zincblende magnesium monosulfide | PBEsol on HSE06 bands + SOC | electron mobility at 300 K (mean over directions) 212.4 cm²/(V s)
InScN$_2$ in R3m, No. 160 | PBEsol on HSE06 bands + SOC | electron mobility at 300 K (mean over directions) 761.1 cm²/(V s) | electron mobility at 300 K (in the basal plane) 827.7 cm²/(V s) | electron mobility at 300 K (along c) 627.9 cm²/(V s) | electron mobility at 300 K (in the strained plane, on average) 827.7 cm²/(V s) | electron mobility at 300 K (normal to the strained plane) 627.9 cm²/(V s) | hole mobility at 300 K (mean over directions) 25.25 cm²/(V s)
3C-gallium monophosphide, biaxial ε$_∥$ = +1%, (001) plane | PBEsol on HSE06 bands + SOC | electron mobility at 300 K (mean over directions) 453.4 cm²/(V s) | electron mobility at 300 K (in the strained plane, on average) 609.1 cm²/(V s) | electron mobility at 300 K (normal to the strained plane) 141.9 cm²/(V s) | hole mobility at 300 K (mean over directions) 379.9 cm²/(V s) | hole mobility at 300 K (in the strained plane, on average) 338.6 cm²/(V s) | hole mobility at 300 K (normal to the strained plane) 462.6 cm²/(V s); vs expt.: GaP (zincblende, F-43m): electron mobility 160 cm²/(V s) (300 K, donor density about 1e17 cm-3); unstrained GaP (F-43m): hole mobility 150 cm²/(V s) (298 K)
NaCl-type magnesium selenide, uniaxially strained by -1.5% along [110] | PBEsol on HSE06 bands + SOC | electron mobility at 300 K (mean over directions) 150.8 cm²/(V s) | electron mobility at 300 K (along the stress) 145.0 cm²/(V s) | electron mobility at 300 K (across the stress, on average) 153.6 cm²/(V s) | hole mobility at 300 K (mean over directions) 35.67 cm²/(V s) | hole mobility at 300 K (along the stress) 61.40 cm²/(V s) | hole mobility at 300 K (across the stress, on average) 22.80 cm²/(V s)
AlGaInN$_3$ in P3m1, No. 156, biaxial ε$_∥$ = -1.6%, (0001) plane | PBEsol on HSE06 bands + SOC | electron mobility at 300 K (mean over directions) 1026 cm²/(V s) | electron mobility at 300 K (in the strained plane, on average) 892.8 cm²/(V s) | electron mobility at 300 K (normal to the strained plane) 1291 cm²/(V s) | hole mobility at 300 K (mean over directions) 25.64 cm²/(V s) | hole mobility at 300 K (in the strained plane, on average) 37.41 cm²/(V s) | hole mobility at 300 K (normal to the strained plane) 2.081 cm²/(V s)
zincblende aluminum monophosphide in F$\bar{4}$3m, No. 216, at p = 2 GPa | PBEsol on HSE06 bands + SOC | electron mobility at 300 K (mean over directions) 553.8 cm²/(V s) | hole mobility at 300 K (mean over directions) 99.12 cm²/(V s); vs expt.: AlP (F-43m) at ambient pressure: electron mobility 80 cm²/(V s) (295 K, Hall mobility)
2H-SiC in P63mc | PBEsol on HSE06 bands + SOC | electron mobility at 300 K (mean over directions) 1578 cm²/(V s) | electron mobility at 300 K (in the basal plane) 1304 cm²/(V s) | electron mobility at 300 K (along c) 2124 cm²/(V s) | electron mobility at 300 K (in the strained plane, on average) 1304 cm²/(V s) | electron mobility at 300 K (normal to the strained plane) 2124 cm²/(V s) | hole mobility at 300 K (mean over directions) 134.5 cm²/(V s); vs expt.: SiC (4H): hole mobility 120 cm²/(V s) (300 K, maximum); SiC (4H, P63mc): electron mobility 1000 cm²/(V s) (in the basal plane, 298 K, low doping), electron mobility 0.1 m²/(V s) (along c); SiC (6H, P63mc): electron mobility 400 cm²/(V s) (298 K, Hall mobility, n-type, donor concentration 1e16 cm-3)
GaScN$_2$ in R$\bar{3}$m, No. 166, biaxial ε$_∥$ = +1%, (0001) plane | PBEsol on HSE06 bands + SOC | electron mobility at 300 K (mean over directions) 255.8 cm²/(V s) | electron mobility at 300 K (in the strained plane, on average) 248.8 cm²/(V s) | electron mobility at 300 K (normal to the strained plane) 269.8 cm²/(V s) | hole mobility at 300 K (mean over directions) 108.7 cm²/(V s) | hole mobility at 300 K (in the strained plane, on average) 45.09 cm²/(V s) | hole mobility at 300 K (normal to the strained plane) 236.0 cm²/(V s)